First-principles data

formula; symmetry; case; method; volume [Å³ per atom]; lab value
Cu2Ni3W; P-3m1; -; r²SCAN; 12; -
Ga2RuO3(O2)2; C2/m; -; r²SCAN+rVV10; 11; -
GaMgN3Zn2; P63mc; -; r²SCAN; 12; -
PdRu2O4; Pm; -; r²SCAN; 11; -
Mo2O7Si; P2; -; r²SCAN+rVV10; 12; -
AlO3V; C2/c; -; r²SCAN+U; 10; -
Ca2Fe3RuGe4; P1; -; r²SCAN; 17; -
AlSi6; Amm2; -; r²SCAN; 20; -
MoNi2Si2; Pbcm; -; r²SCAN; 12; -
Ca2CoO4; Fddd; -; PBE0; 14; -
tantalum dinitride; Cmcm; -; r²SCAN; 14; -
La2NbO5; I4/m; -; r²SCAN; 16; -
PSe6Sr2Y; P-1; -; r²SCAN; 28; -
Er8Mn3Mo5O28; C2; -; r²SCAN+U; 12; -
CaN2Ti; P4/nmm; NSP calculation; r²SCAN; 13; CaN2Ti (Pmmn): volume = 13.41 Å³/atom (293 K, diffraction)
BeCu2O3; P-4m2; -; r²SCAN+U; 9; -
ordered Rb2Ge1.5Si0.5Te3; P21; NSP calculation; r²SCAN+rVV10; 37; -
AlTi2N3; R3m; -; r²SCAN; 10; -
CeVF6; C2/m; -; r²SCAN+U; 18; -
MgNiFe2Mo2O8; C2/m; -; r²SCAN+U; 11; -
CuInTe4Zr; Pm; -; r²SCAN+rVV10; 30; -
Fe6H; C2/m; -; r²SCAN; 10; -
Bi3NbO5; P-1; -; r²SCAN+rVV10; 18; -
BiScTe3; R-3m; -; r²SCAN+rVV10; 33; -
PtS6SbV; P-1; -; r²SCAN+rVV10; 20; -
Br7CrIn; P-1; -; r²SCAN+U+rVV10; 29; -
AlO5ScTi; P-1; -; r²SCAN; 10; -
Fe2Mo3; P4/m; -; r²SCAN; 14; -
Hf2GeN4; P21/m; -; r²SCAN; 12; -
AuNiTe; Pnma; -; r²SCAN+rVV10; 18; -
Nb2S4Ti; Pmma; -; r²SCAN+rVV10; 17; -
Mn4NbP2; P42/mnm; -; r²SCAN; 12; -